Benchmark for ZrIn2 (I41/amd)

Formation energy: expt.: -114.6 kJ/mol, or -0.3959 eV/atom (formation enthalpy, 298 K, drop solution calorimetry in liquid aluminium) | calculated: MACE-MPA-0 (machine-learned potential) -0.278 eV/atom; PBEsol -0.36 eV/atom; r2SCAN+rVV10 -0.422 eV/atom; PET-OMat-S (machine-learned potential) -0.299 eV/atom; r²SCAN -0.4 eV/atom
Lattice constant a: expt.: 4.382 Å (powder X-ray diffraction); 4.385 Å (cell quoted from ICSD 640720) | calculated: r²SCAN 4.407 Å
Lattice constant c: expt.: 27.23 Å (cell quoted from ICSD 640720) | calculated: r²SCAN 27.36 Å